Calculated properties

Cs₂AgVS₄ [Fddd]
functional: PBEsol
ΔE_f: -1.00 eV/atom

chalcopyrite MnGeAs₂
functional: B3LYP
computed E_gap: 1.79 eV

L21 Ni₂VGa
functional: vdW-DF-cx
mean atomic volume: 11.8 Å3/atom
experiment: volume = 12.23 Å³/atom (diffraction)

C14 Laves phase NbFe₂ [P6₃/mmc]
functional: AM05
mean atomic volume: 12.3 Å3/atom

Cs₂CuCl₄ [Pnma]
functional: rev-vdW-DF2
Cu spin magnetic moment m_s: 0.49 Bohr magnetons

CaFeSi₂O₆ [C2/c]
functional: LDA
remark: in its own antiferromagnetic order
magnetization M: 0.00 Bohr magnetons per atom

MnP-type NiSi [Pnma]
functional: optB88-vdW
mean atomic volume: 12.3 Å3/atom
experiment: volume = 12.09 Å³/atom (diffraction)

Ga₂SnGeS₆ [Fdd2]
functional: r2SCAN+rVV10, corrected for spin-orbit coupling
ΔE_f: -0.59 eV/atom

BaSn5 [P6/mmm]
functional: r2SCAN+rVV10
ΔE_f: -0.33 eV/atom

Cr₂GaC [P6₃/mmc]
functional: MS2
incompressibility: 150 GPa
experiment: bulk modulus = 188 GPa (powder, synchrotron XRD in a diamond anvil cell to 50 GPa)

type-I clathrate K₄Si₂₃
functional: LDA
a: 10.188 Å
experiment: a = 10.3 Å (diffraction)

MoSi2-type Hf₂Cu [I4/mmm]
functional: RPBE
mean atomic volume: 19.4 Å3/atom
experiment: volume = 18.64 Å³/atom (diffraction)